C4MoTi4V3 (space group R3m) by SG4 → volume per atom 12 Å³ per atom
AlB3N4 (space group P-4m2) by DD-RSH-CAM → computed E_g^dir 5.763 eV
BiInS6Sb2 (space group Cm), pressure: 4 GPa by r2SCAN+D3(BJ) → minimum optical phonon frequency ω_min at the Γ point (imaginary modes negative) 57.98 1/cm
CaSb4Sr (space group P-1) by r²SCAN → volume per atom 31 Å³ per atom
NaLa2RuO6 (space group C2/m) by HSEsol (remark: not the ground state; doubtful) → average electron effective mass 1.36 m_e
Al2In3Sb5 (space group I-4m2) by MACE-MPA-0 (machine-learned potential) → volume per atom 33 Å³ per atom
SeTa2 (space group P4/nmm), [100] axis strained uniaxially by +2.4% by optB88-vdW → minimum optical phonon frequency ω_min at the Γ point (imaginary modes negative) 42.47 1/cm
Lu3SSb2 (space group P-3m1) by MACE-MPA-0 (machine-learned potential) (remark: without LO-TO splitting) → ω_max(Γ) 211 1/cm
Ba3SSe2 (space group P-3m1) by vdW-DF3-opt2 → computed bandgap energy 1.9 eV
Zn4SSe3 (space group P3m1), -0.5% biaxial strain in the (0001) plane by r²SCAN → computed E_g^dir 1.969 eV
ScCu4Cd (space group F-43m) by r²SCAN → formation energy from the elements -0.2 eV/atom
FHOZn (space group R3m), input structure in space group R3m by r2SCAN+D3(BJ)-ATM → volume per atom 10 Å³ per atom [measured: FHOZn (Pnma): volume = 9.38 Å³/atom (diffraction)]
AlCuTe4Zn2 (space group I-42m) by MACE-MPA-0 (machine-learned potential) → Hill shear modulus 20.90 GPa, modulus of elasticity (Hill average) 54.42 GPa, elastic stiffness constant C11 63.83 GPa, elastic stiffness constant C12 36.91 GPa, elastic stiffness constant C13 37.26 GPa, elastic stiffness constant C33 61.06 GPa
GaIn2Sb3 (space group P3m1) by PBEsol → Debye temperature from elastic constants 208.3 K
Br5CsMgRb2 (space group Immm) by PBEsol → ε(0) 7
Ba2O4Sc (space group I4/mmm) by r²SCAN (remark: doubtful) → electron-phonon resistivity at 300 K 78 μΩ-cm
ZnCN2 (space group R-3m), -1.6% biaxial strain in the (11-20) plane by mBEEF → volume per atom 11 Å³ per atom [measured: unstrained ZnCN2 (I-42d): volume = 13.16 Å³/atom (293 K, diffraction)]
SnTeTl2 (space group I-42d) by LDA → minimum optical phonon frequency ω_min at the Γ point (imaginary modes negative) 15.84 1/cm
Cs2RuBr5Cl (space group I4mm) by LDA → density of electronic states g(E) within roughly 0.4 eV on either side of the Fermi level 0.508 states/eV per atom, spin polarisation near the Fermi level -74.59 %, largest on-site spin moment 1.398 μB
RbAgBr2 (space group R-3m), on the lattice of RbKBr2 by HSE06 → computed E_g^dir 3.450 eV
As2AuGe (space group C2/m), biaxially strained by +3% in the (100) plane by HSE06 → computed bandgap energy 0.0 eV
As6Ga7N (space group I-4m2) by GFN1-xTB (tight binding) → volume per atom 22 Å³ per atom
MoNbNi4Si6 (space group Pm) by MACE-MPA-0 (machine-learned potential) (remark: doubtful: it relaxed to a cell whose proportions differ from the given one's by over 8%) → compression modulus 162 GPa
PbBi2S4 (space group R-3m) by r2SCAN+rVV10+SOC → volume per atom 26 Å³ per atom [measured: PbBi2S4 (Pnma): volume = 25.03 Å³/atom (diffraction)]